DFT results

HSE06 hybrid DFT predicts that TlBeF3 (P2_1/m, No. 11) has a calculated smallest direct band-gap energy Eg,dir of 4.90 eV. r2SCAN meta-GGA predicts that MnFeCo4AlSi (P4/mmm, No. 123) has a formation enthalpy of -0.43 eV per atom. r2SCAN meta-GGA gives HfZrReTc3 (R3m, No. 160) a mean atomic volume of 17.0 Å³ per atom. In experiments on Na2S2O8 (P-1), the density is 2.4 g/cm³ (298 K). r2SCAN meta-GGA predicts that sodium peroxydisulfate (Na2S2O8) (P-1, No. 2) has a density ρ of 2.58 g/cm^3, a decomposition energy (negative if stable) of 74 meV atom⁻¹ and an atomisation energy per atom of 4.10 eV per atom. r²SCAN+rVV10 predicts that Ta2NiB2Se (Pmmn, No. 59) has a density ρ of 11.35 g/cm^3, a decomposition energy (negative if stable) of 192 meV atom⁻¹, an atomisation energy per atom of 6.74 eV per atom and a DOS at the Fermi level of 0.41 per eV per atom. r2SCAN meta-GGA predicts that LiSbS2 (C2/m, No. 12) (spin-unpolarized) has a density ρ of 3.56 g/cm^3 and an atomisation energy per atom of 3.29 eV per atom. HSE06 hybrid DFT predicts that Cs2HgZnF6 (P4/mmm, No. 123) has a calculated smallest direct band-gap energy Eg,dir of 3.62 eV. evGW0 from PBE predicts that Rb2LiAlF6 (Fm-3m, No. 225) has a minimum direct band gap (evGW0) of 13.03 eV. r2SCAN meta-GGA predicts that Lu2CoGe2 (C2/m, No. 12) has a formation enthalpy of -0.73 eV per atom. r²SCAN+rVV10 gives Hf3Zr2Sb3 (P6_3/mcm, No. 193) a calculated Eg of 0.00 eV. r²SCAN+rVV10 gives Ca(HSO4)2·2H2O (P-1, No. 2) a net magnetic moment μ of 0.00 μB/atom. r2SCAN meta-GGA predicts that Mg3MnS4 (Cmmm, No. 65) has a formation enthalpy of -1.52 eV per atom. HSE06 hybrid DFT gives PbSiO3 (P21/c) a calculated smallest direct band-gap energy Eg,dir of 4.65 eV. HSE06 hybrid DFT predicts that RbSi3As3 (P2/m) has a calculated Eg of 1.87 eV. r²SCAN+U predicts that Tl2CoPdCl6 (Fm-3m, No. 225) has a maximum atomic magnetic moment μ_max of 2.53 μB and a magnetisation μ0M of 0.05 T. r2SCAN meta-GGA predicts that K2SiP2 (Ibam) has a density ρ of 2.06 g/cm^3 and an atomisation energy per atom of 3.24 eV per atom. a Pourbaix diagram (r²SCAN, with tabulated energies of ions and oxides) predicts that zinc cobaltite (ZnCo2O4) (Fd-3m, No. 227) (pH: 14, window: potential) has a max. ΔG_pbx (pH 14, 0.6 to 1.5 V) of 0.00 eV per atom, a worst-case fractional loss of atoms except O and H by dissolution or volatilisation at pH 14 for potentials from 0.6 to 1.5 V of 0.0 %, a PBR based on oxygen-containing solid products at the largest decomposition driving force (pH 14, 0.6 to 1.5 V) of 0.0, an E_min for stability in water (pH 14) of 0.6 V and an upper potential limit of stability in water at pH 14 of 2.06 V. r²SCAN+U gives SrCaMn2O6 (P-6m2, No. 187) a calculated Eg of 2.68 eV. In the lab, CoO (Fm-3m) shows a bulk modulus of 183.3 GPa (298 K, adiabatic). r²SCAN+U predicts that rock-salt CoO (Fm-3m) has an incompressibility of 194 GPa. HSE06 hybrid DFT predicts that ordered RhI2.5Cl0.5 (Cc, No. 9) has a calculated Eg of 2.05 eV. DFT (PBE) gives LaBS3 (Pna2_1, No. 33) a mean atomic volume of 22.5 Å³ per atom. r²SCAN+U predicts that Li2FeInO4 (I-4m2, No. 119) has a maximum atomic magnetic moment μ_max of 3.96 μB, a magnetisation μ0M of 0.00 T and an energy gain of the FM state over the most stable alternative spin configuration of -174 meV per magnetic atom. r²SCAN+U gives LiCrV6O8 (C2/m, No. 12) a density ρ of 5.29 g/cm^3 and a decomposition energy (negative if stable) of 65 meV atom⁻¹. HSE06 hybrid DFT predicts that Rb2CrO3 (C2/c, No. 15) has a calculated smallest direct band-gap energy Eg,dir of 3.52 eV and a density ρ of 4.38 g/cm^3.